DFT results

formula; symmetry; case; experimental value; theory; remark; result
Pd3W; No. 223; -; -; PET-OMat-S (machine-learned potential); -; "shear modulus (VRH average) 57.37 GPa; modulus of elasticity (Hill average) 158.0 GPa; elastic constant C11 418.1 GPa; elastic constant C12 111.8 GPa; elastic constant C44 25.46 GPa; Poisson's ratio (Hill) 0.377"
FeIrMn4Ta2; No. 6; -; -; MACE-MPA-0 (machine-learned potential); not the ground state; "shear modulus (VRH average) 77.99 GPa; modulus of elasticity (Hill average) 200.1 GPa; Poisson's ratio (Hill) 0.283; v_L (polycrystal) 4.527 km/s; shear sound speed (polycrystalline) 2.492 km/s; elastic-constant Debye temperature T_D 345.5 K"
Cu5Ni2Pd; No. 139; -; -; EAM (force field); -; "shear modulus (VRH average) 48.96 GPa; modulus of elasticity (Hill average) 129.7 GPa; elastic constant C11 159.9 GPa; elastic constant C12 111.1 GPa; elastic constant C13 103.2 GPa; elastic constant C33 154.2 GPa"
ZrSe2; R-3m; -; -; r2SCAN+D3(BJ); -; "shear modulus (VRH average) 16.85 GPa; modulus of elasticity (Hill average) 43.23 GPa; elastic constant C11 115.0 GPa; elastic constant C12 24.39 GPa; elastic constant C13 9.42 GPa"
Hg6S3Se2Te; No. 160; -; -; Stillinger-Weber (force field); -; "shear modulus (VRH average) 19.00 GPa; modulus of elasticity (Hill average) 51.24 GPa; elastic constant C11 81.00 GPa; elastic constant C12 44.42 GPa; elastic constant C13 41.62 GPa; elastic constant C33 89.89 GPa"
Ga3InP3Sb; No. 156; lattice parameters set to InGa3As3Sb values; -; DFT (PBEsol); -; "shear modulus (VRH average) 33.67 GPa; modulus of elasticity (Hill average) 80.60 GPa; elastic constant C11 89.99 GPa; elastic constant C12 26.26 GPa; elastic constant C13 13.64 GPa; elastic constant C33 112.2 GPa"
CdMg4S2Se3; I-4m2; -; -; PBEsol+D3(BJ); -; "shear modulus (VRH average) 14.80 GPa; modulus of elasticity (Hill average) 40.71 GPa; elastic constant C11 80.29 GPa; elastic constant C12 36.91 GPa; elastic constant C13 49.29 GPa"
Ge3Pb4Sn5; No. 156; -; -; MACE-MPA-0 (machine-learned potential); -; "shear modulus (VRH average) 7.33 GPa; modulus of elasticity (Hill average) 20.59 GPa; elastic constant C11 45.39 GPa; elastic constant C12 28.96 GPa; elastic constant C13 31.68 GPa; elastic constant C33 48.75 GPa"
IrCo2AgAl4; C2/m; C2/m order; -; MACE-MPA-0 (machine-learned potential); -; "shear modulus (VRH average) 57.63 GPa; modulus of elasticity (Hill average) 154.4 GPa; highest Gamma-point phonon wavenumber of the calculated cell 344.4 cm^-1; E − E(R-3m ordering) -3.901 meV/atom; Poisson's ratio (Hill) 0.340; v_L (polycrystal) 5.377 km/s"
Co4Cu2NiRh; No. 123; -; -; MACE-MPA-0 (machine-learned potential); -; "shear modulus (VRH average) 92.00 GPa; modulus of elasticity (Hill average) 236.5 GPa; elastic constant C11 251.8 GPa; elastic constant C12 140.2 GPa; elastic constant C13 146.9 GPa; elastic constant C33 282.8 GPa"
Ga4Al2N5Sb; Cm; -; -; PET-OMAD-S (machine-learned potential); doubtful: it relaxed to a cell whose proportions differ from the given one's by over 8%; "shear modulus (VRH average) 69.01 GPa; modulus of elasticity (Hill average) 176.9 GPa; Poisson's ratio (Hill) 0.282; v_L (polycrystal) 6.447 km/s; shear sound speed (polycrystalline) 3.554 km/s; elastic-constant Debye temperature T_D 497.9 K"
Ag2CuPS4; I-42m; -; -; MACE-MPA-0 (machine-learned potential); -; "shear modulus (VRH average) 16.15 GPa; modulus of elasticity (Hill average) 44.18 GPa; elastic constant C11 68.93 GPa; elastic constant C12 43.71 GPa; elastic constant C13 49.64 GPa; elastic constant C33 84.35 GPa"
Ba2CdO6Se; No. 225; -; -; SevenNet-0 (machine-learned potential); -; "shear modulus (VRH average) 47.96 GPa; modulus of elasticity (Hill average) 125.7 GPa; elastic constant C11 164.8 GPa; elastic constant C12 83.22 GPa; elastic constant C44 53.41 GPa; Poisson's ratio (Hill) 0.310"
CsFI; No. 139; -; -; PET-MAD-S 1.6 (machine-learned potential); -; "shear modulus (VRH average) 6.65 GPa; modulus of elasticity (Hill average) 17.79 GPa; elastic constant C11 23.14 GPa; elastic constant C12 9.72 GPa; elastic constant C13 13.78 GPa; elastic constant C33 60.65 GPa"
OsS4W3; No. 2; -; -; DFT (PBEsol); -; "shear modulus (VRH average) 87.31 GPa; modulus of elasticity (Hill average) 225.8 GPa; Poisson's ratio (Hill) 0.293; v_L (polycrystal) 5.083 km/s; shear sound speed (polycrystalline) 2.750 km/s; elastic-constant Debye temperature T_D 365.4 K"
CN3Nb3Ti; No. 156; -; -; PET-OMAD-S (machine-learned potential); -; "shear modulus (VRH average) 124.4 GPa; modulus of elasticity (Hill average) 325.2 GPa; elastic constant C11 418.2 GPa; elastic constant C12 135.3 GPa; elastic constant C13 259.0 GPa; elastic constant C33 426.2 GPa"
BeMg5NiSe8; No. 71; -; -; PET-MAD-S 1.6 (machine-learned potential); -; "shear modulus (VRH average) 36.13 GPa; modulus of elasticity (Hill average) 89.46 GPa; Poisson's ratio (Hill) 0.238; v_L (polycrystal) 4.851 km/s; shear sound speed (polycrystalline) 2.845 km/s; elastic-constant Debye temperature T_D 343.9 K"
Li3TaNb2Co3Al3; Cc; -; -; SevenNet-0 (machine-learned potential); -; "shear modulus (VRH average) 27.28 GPa; modulus of elasticity (Hill average) 76.80 GPa; highest Gamma-point phonon wavenumber of the calculated cell 566.8 cm^-1; ΔE relative to the Imm2 ordered structure (100% unlike pairs) 40.30 meV/atom; Poisson's ratio (Hill) 0.407; v_L (polycrystal) 5.166 km/s"
LaNa2S4Y; No. 119; -; -; DFT (PBEsol); -; "shear modulus (VRH average) 29.98 GPa; modulus of elasticity (Hill average) 75.39 GPa; elastic constant C11 136.2 GPa; elastic constant C12 29.82 GPa; elastic constant C13 25.34 GPa"
SnO2; Pbca; -; "SnO2 (P42/mnm): shear modulus 101.8 GPa (single crystal, average of measured elastic constants), Young's modulus 233 GPa, Poisson's ratio 0.29 (single crystal, Voigt-Reuss-Hill average of ultrasonic elastic constants); SnO2 (rutile, P42/mnm): longitudinal speed of sound 7.02 km/s, transverse speed of sound 3.75 km/s (polycrystal), Debye temperature 563 K"; r2SCAN meta-GGA; -; "shear modulus (VRH average) 80.06 GPa; modulus of elasticity (Hill average) 209.5 GPa; Poisson's ratio (Hill) 0.308; v_L (polycrystal) 6.629 km/s; shear sound speed (polycrystalline) 3.490 km/s; elastic-constant Debye temperature T_D 498.1 K"
MgS2Zr; No. 194; -; -; SOGGA11; -; "shear modulus (VRH average) 62.92 GPa; modulus of elasticity (Hill average) 156.5 GPa; elastic constant C11 173.0 GPa; elastic constant C12 54.88 GPa; elastic constant C13 66.72 GPa"
AuGa2InP4; No. 111; -; -; PET-OMat-S (machine-learned potential); -; "shear modulus (VRH average) 23.16 GPa; modulus of elasticity (Hill average) 62.64 GPa; elastic constant C11 84.12 GPa; elastic constant C12 57.71 GPa; elastic constant C13 62.99 GPa; elastic constant C33 106.8 GPa"
Cd2Fe3Ge; R-3m; -; -; PET-OMat-S (machine-learned potential); -; "shear modulus (VRH average) 42.31 GPa; modulus of elasticity (Hill average) 110.7 GPa; elastic constant C11 153.4 GPa; elastic constant C12 69.64 GPa; elastic constant C13 65.30 GPa; elastic constant C33 156.1 GPa"
Ag2Cu3; No. 166; lattice parameters set to Rh2Cu3 values; -; PET-OMat-S (machine-learned potential); -; "shear modulus (VRH average) 50.78 GPa; modulus of elasticity (Hill average) 140.3 GPa; elastic constant C11 296.9 GPa; elastic constant C12 169.9 GPa; elastic constant C13 137.5 GPa; elastic constant C33 294.9 GPa"